Computed values

At the r²SCAN+rVV10 level, GeSi$_{3}$C$_{3}$Sn (P3m1) shows an atomic volume of 14.0 Å^3/atom. At the PBE level, MgCdSiGeO$_{6}$ (R3) ((0001)-plane biaxial strain: +2.25%) shows a relative change in the (0001) interplanar spacing of -1.288 %. At the PBE level, MgMnF$_{4}$ (Cmmm) shows an enthalpy of formation of -2.89 eV per atom. According to PBE+U, Cs$_{2}$LiFe$_{3}$F$_{12}$ (C2/m) has an atomic volume of 16.2 Å^3/atom. According to PBE+D3(BJ), SnPtS$_{4}$ (P3m1) has an elastic stiffness constant C$_{33}$ of 33.12 GPa, an elastic stiffness constant C$_{44}$ of 12.59 GPa and a Poisson's ratio (Voigt–Reuss–Hill average) of 0.246. At the HSE06 level, NaV$_{2}$S$_{4}$ (P2/m) (same cell size and shape as NaCr$_{2}$S$_{4}$) shows a calculated bandgap of 0.00 eV. At the vdW-DF level, SrAl2TiO6 (R32) shows a hole effective mass (harmonic mean over directions) of 1.409 m0. At the MACE-MPA-0+D3(BJ) (machine-learned potential) level, epsilon-InSe (P-6m2) shows an elastic stiffness constant C$_{44}$ of 8.73 GPa. At the r2SCAN level, CaCd$_{2}$V$_{2}$O$_{7}$ (Cmc2$_{1}$) shows a calculated k-mesh bandgap (can be wider than the actual bandgap, values under 0.1 eV given as 0) of 0.27 eV. According to PBE, Ti$_{3}$MoRuCo (P4mm) ((001)-plane biaxial strain: -0.5%) has a relative change in the (001) interplanar spacing of 0.351 %. At the PBE+D3 level, Li$_{4}$Cd$_{2}$CS$_{2}$ (P4/mmm) (at p = 1.5 GPa) shows a calculated bandgap of 0.00 eV. According to mBJ, B$_{3}$N$_{2}$As (Cm) has a calculated bandgap of 1.64 eV. At the PBE level, YNbO$_{4}$ (Cmmm) shows a hole effective mass (harmonic mean over directions) of 2.321 m0. At the PBE level, Zn$_{4}$Se$_{3}$Te (P3m1) shows an electron effective mass of 0.08 m0. At the MACE-MPA-0 (machine-learned potential) level, SrCaMoO$_{4}$ (I4mm) (remark: without LO-TO splitting) shows a highest Γ-point phonon frequency of 631 1/cm. At the PBE level, a sheet of TaWSe4 shows a work function φ of 5.30 eV. According to PBE, Pb$_{2}$TiNbO$_{6}$ (P4/mmm) has an enthalpy of formation of -2.16 eV per atom. According to PBEsol, simple cubic As (remark: doubtful) has a mean Fermi velocity ⟨v$_{F}$⟩ of 16.76 10⁵ m/s, a modulus of rigidity (Hill average) of 37.20 GPa, a Young's modulus E in the Hill approximation of 97.68 GPa, an elastic stiffness constant C$_{11}$ of 211.2 GPa, an elastic stiffness constant C$_{12}$ of 24.98 GPa and an elastic stiffness constant C$_{44}$ of 17.88 GPa. When As (R-3m) is measured, the Young's modulus is 75.8 GPa. According to rev-vdW-DF2, BaGeF$_{2}$I$_{2}$ (R$\bar{3}$m) has a crystal density of 4.942 g/cm^3, a mean nearest-neighbour distance of 2.892 angstrom, a length of lattice vector a of 4.171 angstrom, a lattice parameter c of 33.56 angstrom and an average nearest-neighbor distance at the 6-coordinate Ba site of 3.339 angstrom. At the PBEsol level, HfVO$_{4}$ (Cmmm) ((001)-plane biaxial strain: -1.5%) shows an atomic volume of 10.8 Å^3/atom. At the r2SCAN level, LiHg (R-3m) (remark: doubtful) shows a mean Fermi velocity ⟨v$_{F}$⟩ of 11.31 10⁵ m/s. According to PBE+D3(BJ), TiSSe (P$\bar{3}$m1) (+2% uniaxial deformation along [1$\bar{1}$00]) has a near-Fermi-level density of states (DOS, window half-width ≈ 0.2 eV) of 0.275 states/eV per atom, an energy difference ΔE with respect to the unstrained lattice of 2.666 meV per atom and an axial stress under uniaxial loading (tensile positive) of 2.423 GPa. According to rigid-ion Morse (force field), MnO (R$\bar{3}$m) ((0001)-plane biaxial strain: -1%) (remark: doubtful) has an energy difference ΔE with respect to the unstrained lattice of 1.775 meV per atom and an average in-plane normal stress (+ tensile, − compressive) of -2.636 GPa. At the r2SCAN level, hexagonal MoP shows an atomic volume of 14.4 Å^3/atom. In the lab, it shows a volume of 14.35 Å³/atom (diffraction).